MgZnSe2 (space group P4/mmm) by GGA-PBE → lattice constant a 3.848 Å, lattice constant c 5.446 Å, density 5.099 g/cm³, mean distance to the nearest neighbour 2.721 Å
barium titanium tin oxide Ba₂TiSnO₆ (space group P4/mmm) by PW91 → volume 13.9 Å³/atom
W₂MoS₃Se₃ (space group Cm), biaxially strained by +1.5% in the (001) plane by optB88-vdW → energy relative to the unstrained cell 6.553 meV/atom, mean in-plane stress, positive in tension 3.437 GPa
In₆P₅As (space group C222), biaxially strained by +1% in the (001) plane by GGA-PBEsol → volume 26.0 Å³/atom
magnesium zinc oxide MgZnO₂ (space group P3m1), P3m1 chemical order, 50% hetero-pairs by PBE+D3(BJ) → energy relative to the P3m1 order with 25% unlike pairs -3.966 meV/atom
tin oxide SnO (space group Cmc2₁) by PBE+D3(BJ) → electron effective mass 0.27 m_e
ZnIn2Se4 (space group I-4), +1.5% biaxial strain in the (001) plane by r²SCAN → volume 27.8 Å³/atom [measured: unstrained ZnIn2Se4 (I-4): volume 26.60 Å³/atom (diffraction)]
lithium iron phosphide LiFeP (space group P4/nmm), uniaxially strained by +3% along [001] by LDA (VWN) → density of states within about 0.2 eV of the Fermi level 0.511 states/eV per atom
carobbiite (KF) by GGA-PBE → volume 19.8 Å³/atom [measured: volume 19.11 Å³/atom (diffraction)]
Al2AsSb (space group P3m1) by GGA-PBEsol → volume 26.0 Å³/atom
Ta-Ru compound TaRu (space group P4/mmm) by r²SCAN → density of states within about 0.2 eV of the Fermi level 0.912 states/eV per atom, mean Fermi velocity 5.144 10⁵ m/s
tantalum vanadium gallium germanide Ta₃V₃GaGe (space group R3), biaxially strained by +1.5% in the (101̄0) plane by r²SCAN → density of states within about 0.2 eV of the Fermi level 1.352 states/eV per atom